DFT results

K2MgCl4 (I4/mmm) by HSE06 hybrid DFT -> calculated energy band gap 6.38 eV
NbSCl (R3m, #160) by HSE06 hybrid DFT -> calculated energy band gap 1.30 eV
CaSb2S4 (R-3m, #166) by optB86b-vdW -> calculated energy band gap 0.86 eV
CdGa2Te4 (cadmium gallium telluride) (I-42m, #121) by GW (G₀W₀@r²SCAN) -> calculated energy band gap 1.49 eV
monoclinic sodium metathioantimonite by DD-r²SCANH with spin-orbit coupling -> calculated energy band gap 1.93 eV; vs lab value: optical gap 1.73 eV (at room temperature, by diffuse reflectance, on a powder)
YBiNb2O8 (C2, #5) by HSE06 hybrid DFT -> calculated energy band gap 3.99 eV
BeB2C2 (Pbcm, #57) by r2SCAN meta-GGA -> calculated energy band gap 0.00 eV
KBeSb (P-6m2, #187) by DD-RSH-CAM with spin-orbit coupling -> calculated energy band gap 1.36 eV
NO3Br (bromine mononitrate) (P21, #4) by HSE06 hybrid DFT -> calculated energy band gap 3.89 eV
Ra2SrF6 (P-62m, #189) by HSE06 hybrid DFT -> calculated energy band gap 8.05 eV
γ0-lithium magnesium orthosilicate by r2SCAN meta-GGA -> calculated energy band gap 5.58 eV
CsBaRhH6 (F-43m) by HSE06 hybrid DFT -> calculated energy band gap 4.02 eV